DFT results

We ran DFT-PBEsol on C2GeSi3 in Cm, No. 8 and found that its formation energy per atom is 0.48 eV/atom.
We ran DFT (r2SCAN) on Ge7Si in P-43m, No. 215 (+2% biaxial strain in the (110) plane, other dimensions held) (remark: without LO-TO splitting) and found that its maximum zone-center phonon frequency (no LO-TO splitting) is 375 cm⁻¹.
We ran PET-OMAD-S+D3(BJ) (machine-learned potential) on HgSeTeZn in R3m, No. 160 (+2% uniaxial strain along [11-20]) and found that its V/N is 27.4 Å³ per atom.
When CoGe2O7Y in Cmme, No. 67 is calculated with PBE+U, the largest atomic spin magnetic moment is 1.960 μ_B.
When CaZnAsI in Pmm2 is calculated with MACE-MPA-0 (machine-learned potential) (remark: without LO-TO splitting), the maximum zone-center phonon frequency (no LO-TO splitting) is 270 cm⁻¹.
When rock-salt InN in Fm-3m is calculated with DFT-PBE, the Voigt–Reuss–Hill shear modulus is 95.97 GPa, the Young's modulus (Voigt–Reuss–Hill average) is 240.3 GPa, the stiffness matrix element C11 is 253.9 GPa, the stiffness matrix element C12 is 115.3 GPa, the stiffness matrix element C44 is 119.4 GPa and the Poisson's ratio (Voigt–Reuss–Hill average) is 0.252.
We ran PBE+U on V2AgO4 in Pmma and found that its largest atomic spin magnetic moment is 1.860 μ_B.
We ran vdW-DF-C09 on Ba2F8GeSn in P4mm, No. 99 and found that its electron band mass is 0.68 m0.
We ran DFT (LDA) on trigonal platinum dibismuthide in P31m, No. 157 and found that its V/N is 25.0 Å³ per atom. Experimentally, PtBi2 (Pa-3) has a volume of 25.09 Å³/atom (diffraction).
We ran DFT (LDA) on S5TaV in Pmm2, No. 25 and found that its mass per unit volume is 4.679 g cm⁻³, its average nearest-neighbor distance ⟨dNN⟩ is 2.283 Å, its a-axis lattice constant is 4.590 Å, its lattice parameter b is 8.202 Å, its cell length c is 7.395 Å and its average distance from the S site to the atoms in its nearest-neighbour shell is 2.347 Å.
We ran PBE+D3(BJ) on hexagonal Sb2Te in P-3m1 (-0.5% biaxial strain in the (0001) plane) and found that its out-of-plane strain ε⊥ for the (0001) orientation is 0.550 %.
We ran PBE+D3(BJ) on 2H-WSe2 in P63/mmc (+2.4% biaxial strain in the (0001) plane, other dimensions held) (remark: without LO-TO splitting) and found that its maximum zone-center phonon frequency (no LO-TO splitting) is 298 cm⁻¹. Measurements on unstrained WSe2 (P63/mmc) find a highest zone-centre phonon of 310 cm⁻¹ (resonant Raman scattering).
When 19H-silicon carbide in P3m1, No. 156 (+4.5% uniaxial strain along [0001]) is calculated with Tersoff (force field), the ΔE vs. the undeformed cell is 33.21 meV atom⁻¹ and the longitudinal stress in uniaxial tension (+) or compression (−) is 22.75 GPa.
When cubic lead titanate in Pm-3m, No. 221 is calculated with DFT (LDA) (remark: doubtful), the electron band mass is 0.67 m0.
We ran DFT-PBE on fluorite hafnium dihydride in Fm-3m, No. 225 and found that its mean Fermi speed is 2.795 10⁵ m/s.
We ran SevenNet-0 (machine-learned potential) on MgO2Zn in Cm, No. 8 (-0.5% biaxial strain in the (010) plane) and found that its ΔE vs. the undeformed cell is 0.325 meV atom⁻¹ and its direction-averaged in-plane stress σip (positive for tension) is -0.844 GPa.
We ran DFT (LDA) on HgCdSeTe in Pmm2 and found that its V/N is 30.2 Å³ per atom.
We ran DFT (LDA) on NbSSe3W in P3m1, No. 156 (+1% biaxial strain in the (0001) plane, other dimensions held) and found that its electronic density of states near the Fermi level (within about 0.2 eV) is 0.467 states/eV per atom.
When ZrMoN2 in R-3m is calculated with DFT-PBE, the electronic density of states near the Fermi level (within about 0.2 eV) is 0.544 states/eV per atom and the mean Fermi speed is 4.769 10⁵ m/s.
When Ge2NaZn2 in I4/mmm, No. 139 (-1% uniaxial strain along [001]) is calculated with PBE+D3(BJ), the electronic density of states near the Fermi level (within about 0.2 eV) is 0.195 states/eV per atom, the ΔE vs. the undeformed cell is 0.760 meV atom⁻¹ and the longitudinal stress in uniaxial tension (+) or compression (−) is -1.148 GPa.
We ran DFT-PBEsol on CdGe3Mg2O6 in Cm, No. 8 (at 6 GPa) and found that its V/N is 12.3 Å³ per atom.
We ran DFT-PBEsol on AuCl6Tl2Y in Fm-3m, No. 225 (remark: doubtful: it includes the strain energy of another functional's geometry) and found that its formation energy per atom is -1.24 eV/atom.
When NbO6Pb2Ti in Pmm2, No. 25 is calculated with rev-vdW-DF2, the V/N is 12.9 Å³ per atom.
When ClO3Rb in R3m, No. 160 is calculated with hybrid DFT (HSE06), the theoretical Eg is 6.99 eV.
When NbO10Ta3 in Pm, No. 6 is calculated with r2SCAN+D3(BJ), the hole conductivity effective mass (directional harmonic mean) is 2.051 m0.
When C2FeMnO6 in R-3, No. 148 is calculated with r2SCAN+rVV10, the largest atomic spin magnetic moment is 4.216 μ_B.
When NbS2Sn in P63/mmc, No. 194 (at 3 GPa) is calculated with DFT (r2SCAN), the dilatation ΔV/V is -3.395 %.
We ran DFT-PBEsol on CNZr3 in R3c, No. 161 (-1% biaxial strain in the (10-10) plane) and found that its electronic density of states near the Fermi level (within about 0.2 eV) is 0.768 states/eV per atom.
We ran DFT-PBE on RbH in P63/mmc and found that its mass per unit volume is 2.172 g cm⁻³, its average nearest-neighbor distance ⟨dNN⟩ is 2.909 Å, its a-axis lattice constant is 5.039 Å, its cell length c is 6.011 Å and its average distance from the H site to its 5 nearest neighbors is 2.948 Å. When RbH (rock salt, Fm-3m) is measured, the density is 2.6 g/cm³ (direct determination).
We ran DFT-PBEsol on MoN2W in P-3m1, No. 164 and found that its mass per unit volume is 12.92 g cm⁻³, its average nearest-neighbor distance ⟨dNN⟩ is 2.166 Å, its a-axis lattice constant is 2.830 Å, its cell length c is 5.701 Å and its average distance from the W site to its 6 nearest neighbors is 2.164 Å.
We ran PET-OMAD-S (machine-learned potential) on AsLi2PPb in P4mm, No. 99 and found that its V/N is 21.0 Å³ per atom.
We ran PBE+D3(BJ) on chromium(II) iodide in P21, No. 4 (+4.5% biaxial strain in the (010) plane, other dimensions held) and found that its electron band mass is 1.10 m0.